{"formula": "Lu2O3", "sg": "R-3c", "xc": "r2SCAN+D3(BJ)", "volume [Å³/atom]": 13.5, "measured": "Lu2O3 (I213): volume = 14.02 Å³/atom (diffraction)"}
{"formula": "Y3La2", "sg": "R-3m", "case": "(11-20) surface plane, 7.2 Å film", "xc": "HSE12", "density of states within about 0.2 eV of the Fermi level [states/eV per atom]": 1.043}
{"formula": "Sn3GeSi2", "sg": "Cm", "case": "(010) surface plane, 8.5 Å film, hydrogen-capped", "xc": "r2SCAN meta-GGA", "surface energy relative to the bulk and H2 molecules [J/m²]": 0.266}
{"formula": "Zn7IrSr2", "sg": "P-4m2", "xc": "HSE06 hybrid DFT", "density of states within about 0.4 eV of the Fermi level [states/eV per atom]": 0.377}
{"formula": "SnVTi2", "case": "(110)-oriented film, about 12 Å thick (on the ordered crystal's own axes)", "xc": "DFT (PBEsol)", "density of states within about 0.2 eV of the Fermi level [states/eV per atom]": 1.152}
{"formula": "Al2Ta3C", "sg": "P4132", "case": "Rh substitutional on Al, 1 in 8", "xc": "r2SCAN meta-GGA", "lattice constant a [Å]": 7.055, "mean distance from the doped site to its 12 nearest neighbours [Å]": 2.845, "change in volume per atom [%]": -0.147}
{"formula": "Mg5Se4Te", "sg": "I-4m2", "xc": "WC", "remark": "doubtful: it includes the strain energy of another functional's geometry", "formation energy [eV/atom]": -1.16}
{"formula": "NiCo3O8", "sg": "R-3m", "case": "two-dimensional crystal, 2 layers", "xc": "r2SCAN meta-GGA", "density of states within about 0.2 eV of the Fermi level [states/eV per atom]": 0.502, "spin polarisation near the Fermi level [%]": -98.84, "largest spin moment on one atom [μB]": 0.740}
{"formula": "Nb2TaHfS8", "sg": "C2/m", "case": "two-dimensional crystal, 1 layer", "xc": "rev-vdW-DF2", "work function [eV]": 5.64}
{"formula": "calcium indate", "sg": "Cmcm", "case": "neutral Ca vacancy, 28-atom cell, from the pure elements", "xc": "MACE-MPA-0 (machine-learned potential)", "formation energy [eV]": 8.38}
{"formula": "CdPb5Se3Te3", "sg": "P3m1", "xc": "HSE06 hybrid DFT", "calculated widest gap near the Fermi level [eV]": 0.977, "calculated gap between filled and empty levels [eV]": 0.977}
{"formula": "Bi3Ba4LiO12", "sg": "Im-3m", "xc": "r2SCAN meta-GGA", "formation energy [eV/atom]": -2.04}
{"formula": "LaIrAl2", "sg": "R3m", "case": "(11-20) surface, 8.7 Å film", "xc": "DFT-LDA", "calculated band gap [eV]": 0.00}
{"formula": "Ir4MgSr2Ge3", "sg": "P-4m2", "case": "neutral Ir vacancy (site 1 of 3), 30-atom cell, from the pure elements", "xc": "r2SCAN meta-GGA", "formation energy [eV]": 1.67}
{"formula": "Ni8YMg3", "sg": "R3m", "case": "Cd substitutional on Mg (next to 4 Mg and 12 Ni), 1 in 12", "xc": "r2SCAN meta-GGA", "substitution energy [eV]": 0.56}
{"formula": "AlYSi", "sg": "I41md", "case": "(110) surface plane, 5.7 Å film", "xc": "HSEsol", "remark": "doubtful: it includes the strain energy of another functional's geometry", "surface energy [J/m2]": 1.29}